DFT results

We ran PET-MAD-S 1.6 (machine-learned potential) on cubic SnMoZr6 in Pm-3 and found that its bulk elastic modulus is 99 GPa. When monoclinic Sn5SiAs6 in Cm is calculated with PET-MAD-S 1.6+D3(BJ) (machine-learned potential), the lowest zone-center optical phonon frequency (negative if imaginary) is 46.05 cm-1. When orthorhombic Zn2SiO4 in Imma is calculated with DFT-HSE06, the lowest zone-center optical phonon frequency (negative if imaginary) is 104.0 cm-1. In experiments on LiSi (I41/a), the formation enthalpy is -37 kJ/mol, or -0.19 eV per atom (at 298 K, from hydrogen sorption equilibria). We ran HSE06+D3(BJ) on trigonal LiSi in P3m1 (remark: doubtful: it includes the strain energy of another functional's geometry) and found that its enthalpy of formation is -0.1 eV per atom.